* kyanite (Al$_{2}$SiO$_{5}$) in P$\bar{1}$, #2: DFT-PBE volume 9.5 Å³/atom [expt.: volume 9.17 Å³/atom (diffraction)]
* TiNbCu$_{4}$Al$_{2}$ in P4/mmm, #123: AM05 average DOS within approximately ±0.2 eV of the Fermi level 0.493 states/eV per atom
* SnSiSe4 in C2: SCAN (remark: doubtful: it includes the strain energy of another functional's geometry) enthalpy of formation -0.29 eV atom⁻¹
* CsLaCl$_{4}$ in R$\bar{3}$m, #166, at 6 GPa: DFT-PBEsol relative change in volume ΔV/V$_{0}$ -15.13 %